Q: What does PBE give for PbTe [#194] (-3% equibiaxial strain in (0001)) (remark: without LO-TO splitting)?
A: The highest zone-center phonon is 107 cm⁻¹.
In experiments on unstrained PbTe (rock salt, Fm-3m), the highest zone-centre phonon is 18 cm⁻¹ (5 K, optical spectroscopy).

Q: What does PBE+D3(BJ) give for SnPtS₃Se [#156] (-2.4% biaxial strain parallel to (0001), zero out-of-plane strain) (remark: without LO-TO splitting)?
A: The highest zone-center phonon is 344 cm⁻¹.

Q: What does PBE give for hcp Ag [#194] (-0.75% equibiaxial strain in (0001)) (remark: without LO-TO splitting)?
A: The highest zone-center phonon is 156 cm⁻¹.

Q: What does PBE+D4 give for rock salt LiCl [#225] (-1% equibiaxial strain in (001)) (remark: without LO-TO splitting)?
A: The highest zone-center phonon is 219 cm⁻¹.
Experimentally, LiCl (Fm-3m) has a highest zone-centre phonon of 201 cm⁻¹ (film, far-infrared transmission).

Task: estimate the PET-MAD-S 1.6 (machine-learned potential) result for Co₂NI [#115] (remark: without LO-TO splitting).
Answer: highest zone-center phonon 558 cm⁻¹

Task: estimate the PBEsol result for cubic AlSb (+2.4% equibiaxial strain in (111)) (remark: without LO-TO splitting).
Answer: highest zone-center phonon 306 cm⁻¹
In the lab, unstrained AlSb (F-43m) shows a highest zone-centre phonon of 319 cm⁻¹ (infrared reststrahlen reflectivity).

Q: What does PET-OMAD-S (machine-learned potential) give for MgGeC₂N₄ [#12] (remark: without LO-TO splitting)?
A: The highest zone-center phonon is 2021 cm⁻¹.

Q: What does MACE-MPA-0 (machine-learned potential) give for Cd₄SeTe₃ [#156] (-1% equibiaxial strain in (0001)) (remark: without LO-TO splitting)?
A: The highest zone-center phonon is 171 cm⁻¹.

Task: estimate the LDA result for CdZnO₂ [#156] (in the unit cell of MgZnO₂) (remark: without LO-TO splitting).
Answer: highest zone-center phonon 672 cm⁻¹

Q: What does PET-OMAD-S (machine-learned potential) give for HfO₂ [#137] (uniaxial [100] strain of -1.5%) (remark: without LO-TO splitting)?
A: The highest zone-center phonon is 665 cm⁻¹.
Measurements on unstrained HfO2 (monoclinic, P21/c) find a highest zone-centre phonon of 774 cm⁻¹ (highest Raman-active mode, Raman spectroscopy).

Task: estimate the PBEsol result for SiGe [#164] (uniaxial [0001] strain of -3%) (remark: without LO-TO splitting).
Answer: highest zone-center phonon 495 cm⁻¹
As measured, Si0.5Ge0.5 (diamond-type random alloy, Fd-3m) has a highest zone-centre phonon of 490 cm⁻¹ (film, 300 K, Raman scattering).

Task: estimate the PET-MAD-S 1.6 (machine-learned potential) result for YInGa₂N₄ [#160] (remark: without LO-TO splitting).
Answer: highest zone-center phonon 644 cm⁻¹